HfTiN (space group Cmmm), under uniaxial strain of +1.2% in the [010] direction / PBEsol / length of lattice vector a 6.941 Å / cell parameter along the b axis 7.562 Å / cell length c 3.110 Å / density 9.779 g/cm3 / avg. NN distance r_NN 2.123 Å / shortest Ti nearest-neighbour distance 2.079 Å
HfSnO4 (space group Cmmm), under uniaxial strain of +2% in the [100] direction / PBE / length of lattice vector a 6.984 Å / cell parameter along the b axis 6.908 Å / cell length c 3.201 Å / density 7.769 g/cm3 / avg. NN distance r_NN 2.092 Å / shortest Sn nearest-neighbour distance 2.092 Å
SnCuO2, 2D form / PBE / length of lattice vector a 3.844 Å / avg. NN distance r_NN 2.031 Å / vertical distance between the top and bottom atoms 1.546 Å
SrCd2As2 (space group P-3m1) / PBEsol / length of lattice vector a 4.441 Å / cell length c 7.337 Å / density 6.125 g/cm3 / avg. NN distance r_NN 2.797 Å / shortest As nearest-neighbour distance 2.710 Å / longest center-to-vertex distance in the As coordination polyhedron 3.146 Å; vs experiment: a = 4.46, c = 7.42 Å
Sb2S3, sheet, +2% uniaxial strain in its plane, at right angles to a shortest lattice vector / PBEsol / length of lattice vector a 3.789 Å / cell parameter along the b axis 10.92 Å / avg. NN distance r_NN 2.498 Å / vertical distance between the top and bottom atoms 4.866 Å / shortest Sb nearest-neighbour distance 2.426 Å / longest center-to-vertex distance in the Sb coordination polyhedron 2.885 Å
IrPtCu9Al (space group Imm2) / LDA / length of lattice vector a 3.663 Å / cell parameter along the b axis 7.215 Å / cell length c 10.75 Å / density 11.53 g/cm3 / avg. NN distance r_NN 2.514 Å / shortest Pt nearest-neighbour distance 2.554 Å
face-centered cubic Ti / PBEsol / length of lattice vector a 4.053 Å / density 4.777 g/cm3 / avg. NN distance r_NN 2.866 Å; vs experiment: Ti (fcc, Fm-3m): a = 4.02 Å (film, nanostructure, nanocrystalline, initial growth stage, ion-beam sputtered); Ti (hcp, P63/mmc): density 4.506 g/cm³ (298 K)
TaCo12Ga3 (space group P4/mmm) / PBE / length of lattice vector a 3.654 Å / cell length c 14.01 Å
ordered Hf0.8Zr0.2N (space group R-3m) / PBEsol / length of lattice vector a 3.184 Å / cell length c 39.02 Å / density 12.73 g/cm3 / avg. NN distance r_NN 2.241 Å / shortest Hf nearest-neighbour distance 2.220 Å / longest center-to-vertex distance in the Hf coordination polyhedron 2.254 Å
delta1-MoN / r2SCAN / length of lattice vector a 2.862 Å / cell length c 2.841 Å / density 9.063 g/cm3 / avg. NN distance r_NN 2.179 Å / minimum Mo–neighbor distance d_min 2.179 Å; vs experiment: a = 2.86, c = 2.8 Å (Bh (WC type)); MoN (phase not stated): density 9180 kg/m³
W3SnSe5Te3 (space group Pm), under uniaxial strain of -1.5% in the [010] direction / PBE+D3(BJ) / length of lattice vector a 6.275 Å / cell parameter along the b axis 3.389 Å / cell length c 12.94 Å / density 8.733 g/cm3 / avg. NN distance r_NN 2.600 Å / shortest W nearest-neighbour distance 2.523 Å
ScSi2TaO8 (space group I-4m2), under uniaxial strain of -2% in the [001] direction / PBE / length of lattice vector a 6.597 Å / cell length c 5.852 Å / density 5.347 g/cm3 / avg. NN distance r_NN 1.716 Å / shortest Si nearest-neighbour distance 1.638 Å / longest center-to-vertex distance in the Si coordination polyhedron 1.640 Å